| crystal | space group | system | functional | remark | result | experiment |
|---|---|---|---|---|---|---|
| PdFe | R-3m | Mn substituting for Fe, 25% Mn | DFT-PBE | - | average DOS within approximately ±0.4 eV of the Fermi level 0.994 states/eV per atom; degree of spin polarisation around E_F -63.79 %; M_tot per cell 13.6 μB; largest on-site spin moment 3.630 μB | - |
| wurtzite MgO | P63mc | neutral O interstitial, 36-atom cell, Mg-rich | TPSS | doubtful: it includes the strain energy of another functional's geometry | E_f 7.04 eV | - |
| C | Fd-3m | P substituting for C, 1 in 32 | SCAN | doubtful | M_tot per cell 0.139 μB; largest on-site spin moment 0.007 μB | - |
| orthorhombic ordered MoS0.5Se1.5 | Imm2 | neutral v_Mo (next to 4 S and 2 Se), vs. pure elements, 24 atoms/cell | DFT (LDA) | doubtful: it includes the strain energy of another functional's geometry | E_f 6.29 eV | - |
| CoAl | R-3m | (10-11) surface, 7.0 Å film | DFT-PBE | doubtful | degree of spin polarisation around E_F -28.23 % | - |
| orthorhombic ordered Ge0.5Si2.5C | Amm2 | neutral v_Ge, vs. pure elements, 32 atoms/cell | r2SCAN+rVV10 | doubtful: it includes the strain energy of another functional's geometry | E_f -0.17 eV | - |
| cubic yttrium(III) fluoride (YF3) | Pm-3m | - | r2SCAN+D3(BJ)-ATM | - | calculated E_gap 7.95 eV | - |
| hexagonal intermetallic BaAgBi(11-20) surface | P63/mmc | 4.9 Å thick film | DFT (r2SCAN) | - | ⟨d_NN⟩ 2.978 Å; extent of the slab's atomic coordinates along the surface normal 2.682 Å; shortest interatomic distance d_min 2.801 Å | - |
| InAlPSb | R3m | Si substituting for P, 1 in 7 | DFT-PBE | - | a-axis lattice constant 4.309 Å; c 21.14 Å; mean dopant–neighbour distance over the 4 closest atoms 2.551 Å; relative change in mean atomic volume 0.517 % | - |
| MoNbS2Se2 | P3m1 | neutral Mo vacancy, 24-atom cell | PBE+D3(BJ) | - | average DOS within approximately ±0.4 eV of the Fermi level 0.578 states/eV per atom | - |
| alpha-cristobalite silicon(IV) oxide | P41212 | B_Si, doped with 25% boron | LAK | - | M_tot per cell 1 μB; largest on-site spin moment 0.224 μB | - |
| B4NP3 | Pmm2 | neutral Li interstitial, 32-atom cell | DFT-PBE | - | maximum host-atom displacement 0.107 Å | - |
| monoclinic WHfS2Se2 | Pm | - | r2SCAN+D3(BJ) | - | cell volume per atom 20.9 Å³ per atom | - |
| orthorhombic ordered Hf0.5Ti0.5B(100) surface | Pmn21 | 4.7 Å thick film | PET-OMat-S (machine-learned potential) | - | surface energy σ 2.78 J/m2 | - |
| rock-salt ZrN | Fm-3m | (001) surface, 6.9 Å film | MACE-MPA-0 (machine-learned potential) | - | surface energy σ 1.42 J/m2 | - |
| orthorhombic zirconium(IV) oxide (ZrO2) | Pnma | N_O (3-fold site), doped with 6.25% nitrogen | DFT-PBEsol | doubtful | largest on-site spin moment 0.491 μB | - |
| ilmenite-type zinc metagermanate | - | Si_Ge, on 1 of 8 sublattice sites | DFT-PBEsol | doubtful | substitutional energy -2.70 eV | - |
| GeCrTe3 | - | Al_Cr in a sheet, doped with 16.7% aluminum | DFT-PBEsol | - | conduction band minimum below the vacuum level 4.60 eV | - |
| orthorhombic zirconium titanium nitride ZrTiN | Pmn21 | - | DFT (LDA) | - | average DOS within approximately ±0.4 eV of the Fermi level 0.547 states/eV per atom | - |
| rhombohedral intermetallic Li3Ga2(0001) surface | R-3m | 13.8 Å thick film | DFT (r2SCAN) | - | extent of the slab's atomic coordinates along the surface normal 12.49 Å | - |
| orthorhombic sodium magnesium trifluoride (NaMgF3) | Pnma | (001) face, 8.0 Å thick film | DFT (r2SCAN) | - | ⟨d_NN⟩ 2.007 Å; extent of the slab's atomic coordinates along the surface normal 7.123 Å; shortest interatomic distance d_min 1.886 Å | - |
| Ga2AlInO6 | R3 | - | DFT-PBE | - | ρ 6.009 g/cm³; ⟨d_NN⟩ 1.953 Å; a-axis lattice constant 5.143 Å; c 13.65 Å; average distance between Al and its 6 nearest neighbours 1.962 Å; average distance between In and its 6 nearest neighbours 2.198 Å | - |
| titanium(II) oxide (TiO) | - | (10-11)-oriented film, ca. 7 Å thick, outermost oxygen exchanged for sulfur | HSE03 | doubtful: this k-mesh is coarse for a metal | work function Φ 4.28 eV | - |
| orthorhombic stannous sulfide (SnS) | Pnma | - | SCAN | doubtful: it relaxed to a cell whose proportions differ from the given one's by over 8% | cell volume per atom 25.1 Å³ per atom | volume 24.31 Å³/atom (diffraction) |
| tetragonal tungstia (WO3) | P-421m | - | HSE06@PBE | - | calculated largest eigenvalue gap in the neighborhood of the Fermi level 2.783 eV; calculated energy separation between the highest filled and lowest empty states 2.783 eV | WO3 (phase not stated): band gap 2.8 eV (indirect, approximate) |
| monoclinic ordered HfS1.25Se0.75 | Cm | atomically thin sheet, 1 monolayer | HSE06@PBE | - | calculated E_gap 1.75 eV | - |
| YBi2O4Cl | P4/mmm | S substituting for Cl, 1 in 4 | DFT-PBEsol | doubtful: the moment doesn't fit the electron count, so bands are partly filled on this k-mesh | M_tot per cell 0.553 μB; largest on-site spin moment 0.152 μB | - |
| trigonal ordered In0.5Ga0.5Sb(11-20) surface | P3m1 | 8.9 Å thick film | DFT-PBEsol | - | conduction band minimum below the vacuum level 3.87 eV | - |
| Ge4Si | C2/m | Ga substituting for Ge (site 4 of 4), 1 in 24 | DFT-PBE | - | a-axis lattice constant 6.992 Å; unit-cell edge length b 4.042 Å; c 16.56 Å; mean dopant–neighbour distance over the 4 closest atoms 2.465 Å; relative change in mean atomic volume 0.035 % | - |
| TiSi | Cmmm | neutral Ti vacancy, 32-atom cell | DFT-PBEsol | - | average DOS within approximately ±0.4 eV of the Fermi level 0.643 states/eV per atom | - |
| rhombohedral cadmium dichloride (CdCl2) | R-3m | - | GLLB-SC | doubtful | directionally averaged hole effective mass (harmonic mean) 1.465 mₑ | - |
| trigonal In2BAs3(11-20) surface | P3m1 | 6.0 Å thick film | DFT-PBEsol | - | conduction band minimum below the vacuum level 4.26 eV | - |